{"formula": "Al2NP", "sg": "Cm, no. 8", "xc": "PBEsol+D3", "average volume per atom [Å³ per atom]": 14.7}
{"formula": "MgCdAl4O8", "sg": "F-43m, no. 216", "case": "(001) biaxial strain, ε = -1.5%", "xc": "PBE", "average volume per atom [Å³ per atom]": 10.2}
{"formula": "Ni2Ge3", "sg": "P-3m1, no. 164", "xc": "WC", "remark": "doubtful: it relaxed to a cell whose proportions differ from the given one's by over 8%", "average volume per atom [Å³ per atom]": 14.5}
{"formula": "Cu2FeSnS4", "sg": "Fmm2, no. 42", "case": "(100) biaxial strain, ε = +4.5%", "xc": "LDA", "average volume per atom [Å³ per atom]": 19.2, "measured": "unstrained Cu2FeSnS4 (P-42m): volume 19.84 Å³/atom (diffraction)"}
{"formula": "Cd2Hg2S2TeSe", "sg": "Pm, no. 6", "case": "+2.4% uniaxial deformation along [001]", "xc": "Stillinger-Weber (force field)", "average volume per atom [Å³ per atom]": 28.0}
{"formula": "InGaN2", "sg": "P3m1", "case": "+2% biaxial strain in the (0001) plane", "xc": "PBE", "average volume per atom [Å³ per atom]": 14.3}
{"formula": "W2MoSi6", "sg": "C222", "case": "-1% uniaxial strain along [001]", "xc": "PBEsol", "average volume per atom [Å³ per atom]": 13.3}
{"formula": "ScGaN2", "sg": "R-3m, no. 166", "xc": "revPBE", "average volume per atom [Å³ per atom]": 10.9}